LaAgO2 in R-3m
functional: DFT-PBEsol
unit-cell parameter a: 3.799 Å
c-axis length: 18.23 Å
mass per unit volume: 6.093 g/cm^3
mean nearest-neighbour distance: 2.120 Å
shortest interatomic distance d_min: 2.021 Å

L12 PdPt3
functional: DFT-PBE
mass per unit volume: 18.53 g/cm^3
mean nearest-neighbour distance: 2.798 Å
unit-cell parameter a: 3.958 Å
mean Pt–neighbor distance (12 nearest neighbors): 2.798 Å
mean Pd–neighbor distance (12 nearest neighbors): 2.798 Å

KNbO3 in P4mm, neutral K vacancy, 30-atom cell
functional: DFT-r2SCAN
total magnetization of the cell: 1 μ_B
largest on-site spin moment: 0.114 μ_B

NiZnS4 in P21/c
functional: revTPSS
remark: doubtful: it includes the strain energy of another functional's geometry
formation energy per atom: -0.27 eV atom⁻¹

Ni4GeSi3 in R3, Sb substituting for Ge, 1 in 4
functional: DFT (LDA)
remark: doubtful: it includes the strain energy of another functional's geometry
substitution energy E_sub: 1.66 eV

PtTe in R-3m, (10-11) surface, 6.8 Å film
functional: DFT-PBEsol
E_vac − EF: 4.38 eV

thortveitite-type magnesium pyroarsenate, (110) face, 15.5 Å slab
functional: PBE+D3(BJ)
remark: doubtful: the cells may differ in a second way, such as a distortion that only some of them made, so their differences needn't come from the stated change
electron affinity (EA): 4.67 eV

NbTi3C4 in Pmmm, N_C (site 3 of 3), 1 of 16 replaced
functional: DFT-PBEsol
unit-cell parameter a: 3.066 Å
cell length b: 4.333 Å
c-axis length: 6.124 Å
average bond length at the dopant site (6 nearest neighbors): 2.183 Å
change in average atomic volume: -0.304 %

2H-SnS2 in P-3m1, sheet, 3 layers
functional: DFT-r2SCAN
calculated minimum direct energy gap: 2.040 eV
observed: bulk SnS2 (P-3m1): smallest direct gap = 2.88 eV (optical measurement)

LaYAl2O6 in R32, Hf substituting for La, 1 in 4
functional: AM05
calculated widest gap in the density of states around EF: 4.532 eV
calculated ε(lowest unoccupied) − ε(highest occupied): 0.000 eV

ZrSiC2 in P3m1, (11-20) face, 8.2 Å slab
functional: DFT-HSE06
remark: doubtful: the cells may differ in a second way, such as a distortion that only some of them made, so their differences needn't come from the stated change
ionisation energy: 3.81 eV

Y2GaSn2As in Amm2, (010) face, 8.8 Å slab
functional: DFT-PBEsol
remark: doubtful: it includes the strain energy of another functional's geometry
surface energy γ: 0.82 J/m²